Comparing methods with experiment: lattice constant a

CaMnSi (P4/nmm)
- calculated, DFT-PBEsol: 3.898 Å
- calculated, DFT-PBE: 3.935 Å
- experiment: 4.194 Å (300 K, powder X-ray diffraction)
- experiment: 4.172 Å (powder, neutron diffraction at low temperature)
- experiment: 4.178 Å (diffraction)

YbNi2Ge2 (I4/mmm)
- calculated, DFT-r2SCAN: 4.014 Å
- experiment: 4.001 Å (tetragonal ThCr2Si2-type)

CrS (P63/mmc)
- calculated, DFT-PBEsol: 3.294 Å
- experiment: 3.46 Å (NiAs type, composition may deviate from nominal)

NiBiSe (P213)
- calculated, DFT-PBEsol: 6.15 Å
- calculated, DFT-r2SCAN: 6.219 Å
- experiment: 6.214 Å

rock-salt LaP (Fm-3m)
- calculated, DFT (LDA): 5.939 Å
- calculated, DFT-PBE: 6.049 Å
- calculated, DFT-r2SCAN: 6.071 Å
- calculated, LAK: 6.134 Å
- calculated, DFT-PBEsol: 5.978 Å
- experiment: 6.025 Å (NaCl type)
- experiment: 6.02 Å (cubic)

cubic SrF2 (Fm-3m)
- calculated, revPBE+D3: 5.859 Å
- calculated, DFT-r2SCAN: 5.797 Å
- calculated, optB86b-vdW: 5.801 Å
- calculated, DFT-HSE06: 5.811 Å
- calculated, DFT-PBEsol: 5.764 Å
- experiment: 5.802 Å (fluorite, powder, raw material, X-ray diffraction)

K2NiF4-type Rb2CdCl4
- calculated, DFT-PBEsol: 5.179 Å
- calculated, DFT-r2SCAN: 5.22 Å
- experiment: 5.195 Å (single crystal, 295 K, single-crystal X-ray diffraction)

CuCo2O4 (Fd-3m)
- calculated, DFT-PBE: 8.124 Å
- calculated, DFT-r2SCAN: 8.029 Å
- calculated, DFT-PBEsol: 8.006 Å
- experiment: 8.04 Å (spinel)